Simulation summary

C₁₆H₁₃ClOS (space group Cc, No. 9) by r2SCAN+rVV10 → minimum C–H interatomic distance 1.08 Å, minimum C–O interatomic distance 1.23 Å, shortest C–C distance 1.35 Å, minimum C–Cl interatomic distance 1.74 Å, minimum C–S interatomic distance 1.75 Å
Na₄ScPa₃Se₈ (space group R3̄m, No. 166) by r2SCAN+rVV10 → number of electrons in occupied 3d states per Sc atom 1.6, number of electrons in occupied 6d states per Pa atom 2.6, number of electrons in occupied 5f states per Pa atom 1.8, protactinium 5f band centre (filled states only, valence band top at zero) -0.89 eV, number of electrons in occupied 4p states per Se atom 4.6, selenium 4p band centre (filled states only, valence band top at zero) -3.73 eV
La₂Ni₅Zn₅ (space group Pmmm, No. 47) by r²SCAN → L* 77, CIELAB a* 3, b* (CIELAB color) 1, C*ab 4
BaBiZnF₇ (space group P2₁/c, No. 14) by r²SCAN → DOS effective mass md* of the conduction band 3.9 m0, Nc at 300 K 1.9e+20 cm^-3, gap to the next-higher conduction band 0.00 eV, mh* 9.6 m0, DOS effective mass m*_DOS (holes) 8.6 m0, VB effective density of states at 300 K 6.3e+20 cm^-3
TaVSb4 (space group Cm) by r²SCAN (remark: With all its spins parallel, the crystal lies 0.41 meV per spin above this order in r2SCAN, which is far less than in the model. So its spins don't follow the model, and none of these values can be relied on) → Weiss temperature -108 K
Ca₃Ga₂Si₄ (space group C2/m, No. 12) by r²SCAN → plasma frequency ωp 4.22 eV, Fermi-surface rms average of vF 6.44 ×10⁵ m/s, figure of merit ρ0λ 19.1 ×10⁻¹⁶ Ω m², minimum plasma energy ħω_p 2.63 eV, plasma frequency along the direction where it is highest 5.29 eV, resistivity × MFP along the best axis 12.8 ×10⁻¹⁶ Ω m²
V2(SO4)3 (space group C2/c) by r2SCAN+U → elastic constant C46 4.3 GPa
BaPt₂Si₂ (space group C2/c, No. 15) by r²SCAN → C_abs/V of a small sphere in water (400–700 nm) 19 μm²/μm³, C_abs/V of a small sphere in water (700–1350 nm) 6.0 μm²/μm³
Sn₄AsTe₂Se (space group P2/m, No. 10) by r2SCAN+rVV10 → occupied As 4p band centre relative to EF -3.00 eV, number of electrons in occupied 5s states per Te atom 1.8, occupied Te 5s band centre relative to EF -11.43 eV, number of electrons in occupied 5p states per Te atom 4.3, occupied Te 5p band centre relative to EF -2.98 eV, number of electrons in occupied 4p states per Se atom 4.5
Ca₄Au₅Zn₂ (space group P2/m, No. 10) by r²SCAN → 3d-projected local density of states at the Fermi level per eV per calcium atom 0.35, 5d-projected local density of states at the Fermi level per eV per gold atom 0.038, 3d-projected local density of states at the Fermi level per eV per zinc atom 0.005
Mn3O4F2 (space group P-1) by r2SCAN+U → number of electrons in occupied 3d states per Mn atom 4.8, manganese 3d band centre (filled states only, valence band top at zero) -3.64 eV, number of electrons in occupied 2p states per O atom 5.0, oxygen 2p band centre (filled states only, valence band top at zero) -3.02 eV, number of electrons in occupied 2p states per F atom 5.7, fluorine 2p band centre (filled states only, valence band top at zero) -4.75 eV
Ti₄FePt₅ (space group P4/mmm, No. 123) by r²SCAN → minimum Ti–Fe interatomic distance 2.59 Å, minimum Ti–Pt interatomic distance 2.67 Å
SrYbI2F2 (space group P4mm) by r2SCAN shifted to the HSE06 gap with spin–orbit coupling → calculated optical absorption onset relative to Eg 0.26 eV, direct optical absorption onset E_onset at 10 μm⁻¹ 5.40 eV, direct contribution to the absorption coefficient at 589 nm 0.00 per μm, ideal solar cell efficiency for a 0.5 μm thick absorber with direct absorption only 5.1 %
CeAgOTe (space group P4/nmm) by r²SCAN → DOS effective mass md* of the conduction band 4.4 m0, Nc at 300 K 2.3e+20 cm^-3, energy of the next same-spin conduction band above the lowest conduction band 0.01 eV, DOS effective mass m*_DOS (holes) 27 m0, VB effective density of states at 300 K 3.4e+21 cm^-3, energy separation to the next valence band of the same spin 0.00 eV
C2H12Cl2N8O10Sr (space group P-1) by r2SCAN+rVV10 → mean Bader basin volume V_Bader of Sr 16.8 Å³, mean Bader basin volume V_Bader of C 3.9 Å³, mean Bader basin volume V_Bader of O 16.0 Å³, mean Bader basin volume V_Bader of N 13.2 Å³, mean Bader basin volume V_Bader of H 3.3 Å³, mean Bader basin volume V_Bader of Cl 5.3 Å³
Gd₃ReO₈ (space group P2₁/c, No. 14) by r²SCAN → total magnetic moment per atom 0.00 μB per atom
SrCu₄P₂ (space group R3̄m, No. 166) by r²SCAN (remark: metallic, and in good metals electrons carry most of the heat) → bulk/shear modulus ratio 3.17, longitudinal sound velocity vL 4.74 km/s, shear wave velocity 2.23 km/s, average speed of sound 2.51 km/s, θ_Debye 299 K, minimum lattice thermal conductivity κ_min 0.82 W m-1 K-1
NbRhIrGa (space group I4̄m2, No. 119) by r²SCAN → mean atoms-in-molecules (AIM) charge on Nb 1.47 e, mean atoms-in-molecules (AIM) charge on Rh -0.66 e, mean atoms-in-molecules (AIM) charge on Ir -1.18 e, mean atoms-in-molecules (AIM) charge on Ga 0.37 e
WCrCoIr (space group Pmmm, No. 47) by r²SCAN → Fermi-level density of states g(EF) in the presence of SOC 0.76 per eV per atom, cohesive energy including spin-orbit coupling 5.53 eV atom⁻¹
CaSbSe₂F (space group P4/nmm, No. 129) by r2SCAN+rVV10 → calculated energy gap including spin-orbit interaction 0.15 eV
NpF₃ (space group P6₃/mmc, No. 194) by r2SCAN+U → total magnetic moment per atom 1.00 μB per atom
CH2ClI (space group Pna21) by r2SCAN+rVV10 → average volume per atom 19.3 Å³ per atom; vs experiment: volume = 20.71 Å³/atom (180 K, diffraction)
YCoAl₁₁ (space group C2/m, No. 12) by r²SCAN → calculated band-gap energy 0.00 eV
BaSrPd₂ (space group Pmc2₁, No. 26) by r²SCAN → interband imaginary permittivity ε″ at 3 eV 9.8, interband imaginary permittivity ε″ at 5 eV 3.9